Computed values

monoclinic PTe₃Zr₃ (space group P2₁/m, No. 11) was studied in r2SCAN+rVV10, where its calculated band gap equals 0.00 eV. Within HSE, triclinic C₁₂H₁₁ClN₄O (space group P1̄, No. 2) is found to have a calculated band gap of 3.84 eV. Within r2SCAN+U+rVV10, NiTeF2 (space group R-3m) is found to have a calculated band gap of 0.00 eV. Within HSE, C20H11Br2NO2 (space group P-1) is found to have a calculated band gap of 2.51 eV. orthorhombic Ag₂BaS₄Si (space group I222, No. 23) was studied in HSE, where its calculated band gap equals 1.96 eV. Experiment gives Ag2BaS4Si (I-42m) a band gap of 2.32 eV (powder, diffuse reflectance). Within HSE, Fr2YInCl6 (space group Fm-3m) is found to have a calculated band gap of 4.00 eV. Within r2SCAN+U, orthorhombic yttrium tungsten oxide (Y₃WO₇) (space group Cmcm, No. 63) is found to have a calculated band gap of 1.49 eV. Within HSE, triclinic gadolinium tungsten oxide (Gd₂W₄O₁₅) (space group P1̄, No. 2) is found to have a calculated band gap of 5.17 eV. K2NaUBr8 (space group P2/m) was studied in HSE, where its calculated band gap equals 1.71 eV. Within r2SCAN+rVV10, triclinic C₅H₉N₂NaO₆ (space group P1̄, No. 2) is found to have a calculated band gap of 2.23 eV. Within HSE, orthorhombic C₂GeSc₄ (space group Cmcm, No. 63) is found to have a calculated band gap of 0.00 eV. Ca8Si11 (space group Imm2) was studied in HSE, where its calculated band gap equals 0.00 eV. NbRu2Ir (space group P4/mmm) was studied in HSE, where its calculated band gap equals 0.00 eV. Within r2SCAN+U, CeEu2TaO6 (space group P21/c) is found to have a calculated band gap of 0.65 eV. Within HSE, cubic yttrium indium telluride (Y₂InTe₄) (space group Fd3̄m, No. 227) is found to have a calculated band gap of 0.00 eV. tetragonal strontium bismuth arsenide (Sr₈Bi₅As) (space group I4̄, No. 82) was studied in HSE, where its calculated band gap equals 0.00 eV. monoclinic AuInGa₂ intermetallic (space group P2₁/m, No. 11) was studied in r²SCAN, where its calculated band gap equals 0.00 eV. monoclinic InKO₆Si₂ (space group C2/c, No. 15) was studied in HSE, where its calculated band gap equals 5.49 eV. Within HSE, RbAuBr2 (space group R-3m) is found to have a calculated band gap of 4.48 eV. Within r²SCAN, Hf3Zr4Co2 (space group C2/m) is found to have a calculated band gap of 0.00 eV. Within GW (G0W0@HSE06), Ca3SiO (space group Pm-3m) is found to have a calculated band gap of 0.82 eV. When Ca3SiO (Pnma) is measured, the band gap is 0.87 eV (powder, diffuse reflectance). Au3Bi (space group P63/mmc) was studied in r²SCAN, where its calculated band gap equals 0.00 eV. C6H20FeN14O8 (space group P-1) was studied in HSE, where its calculated band gap equals 3.07 eV. Within HSE, cubic cesium potassium aluminum hydride (Cs₂KAlH₆) (space group Fm3̄m, No. 225) is found to have a calculated band gap of 3.95 eV. monoclinic thallium actinium sulfide (Tl₅AcS₄) (space group C2/m, No. 12) was studied in r2SCAN+rVV10, where its calculated band gap equals 0.81 eV. cubic LuRh₃ intermetallic (space group Pm3̄m, No. 221) was studied in HSE, where its calculated band gap equals 0.00 eV. Within r2SCAN+rVV10, Cs2K2TiO4 (space group I-42m) is found to have a calculated band gap of 3.25 eV. Within HSE, monoclinic rubidium strontium niobium sulfide (RbSrNbS₄) (space group P2₁/m, No. 11) is found to have a calculated band gap of 3.06 eV. NaAu3Ge (space group Pa-3) was studied in r²SCAN, where its calculated band gap equals 0.00 eV. rhombohedral strontium lanthanum selenide (SrLaSe₂) (space group R3̄m, No. 166) was studied in r2SCAN+rVV10, where its calculated band gap equals 0.00 eV. Within HSE, trigonal yttrium copper phosphide (YCu₃P₂) (space group P3̄m1, No. 164) is found to have a calculated band gap of 0.00 eV. Within r²SCAN, monoclinic TaPd₃Au intermetallic (space group C2/m, No. 12) is found to have a calculated band gap of 0.00 eV.